Task: estimate the PET-OMat-S (machine-learned potential) result for BaHgPbSe3 (P-6) (at 2 GPa).
Answer: cell volume per atom 32.2 Å^3/atom

Q: What does GGA-PBE give for ZnAl2O4 spinel (Fd-3m) (remark: doubtful: the differences between the cells may be largely numerical noise or rounding)?
A: The harmonic average of the effective mass of holes over crystal directions is 0.883 m_e.

When Si (Fd-3m) is measured, the highest zone-centre phonon is 520.4 cm⁻¹ (diamond cubic, Raman spectroscopy).
Q: What does r²SCAN give for diamond cubic Si (Fd-3m) (remark: without LO-TO splitting)?
A: The top zone-centre optical mode is 518 cm⁻¹.

Task: estimate the GGA-PBEsol result for CsCl-type nickel monoaluminide.
Answer: DOS near E_F (about ±0.2 eV) 0.411 states/eV per atom, average v_F 7.209 10⁵ m/s, ħω_p (directional average) 7.247 eV, direction-averaged resistivity scaling figure of merit (ρ_0λ) 7.215 10⁻¹⁶ Ω m², Drude plasma frequency for light polarized in the basal plane 7.241 eV and free-carrier plasma energy in the c direction 7.218 eV

Task: estimate the rVV10 result for GeBi2Sb2Se7 (P3m1) (-1% biaxial strain in the (0001) plane).
Answer: E_strain 1.512 meV per atom and avg. in-plane stress (+ = tension) -0.867 GPa

Q: What does PET-OMAD-S (machine-learned potential) give for GaAlNAs (P3m1)?
A: The formation energy is -0.27 eV per atom.

Q: What does r2SCAN0 give for BaPbSn2O6 (P4/mmm)?
A: The computed minimum vertical band gap is 4.684 eV.

Task: estimate the GGA-PBE result for PtSn3P2 (P1) (-1.6% biaxial strain in the (001) plane).
Answer: computed band gap E_g 0.00 eV

In the lab, CdIn2Se4 (pseudocubic, P-42m) shows a smallest direct gap of 1.72 eV (300 K, optical).
Q: What does GGA-PBE give for cadmium indium selenide (CdIn2Se4) (I-42m)?
A: The computed minimum vertical band gap is 0.763 eV.

Q: What does GGA-PBEsol give for BST50 (BaSrTi2O6) (I4mm) (+1% uniaxial strain along [100])?
A: The E_strain is 0.971 meV per atom and the σ (uniaxial, tension positive) is 2.694 GPa.

Task: estimate the GGA-PBE result for Hg2STe (P4/mmm).
Answer: DOS near E_F (about ±0.2 eV) 0.450 states/eV per atom and average v_F 6.868 10⁵ m/s

Task: estimate the rev-vdW-DF2 result for GaBN2 (Pmm2) (remark: doubtful).
Answer: harmonic average of the effective mass of holes over crystal directions 0.720 m_e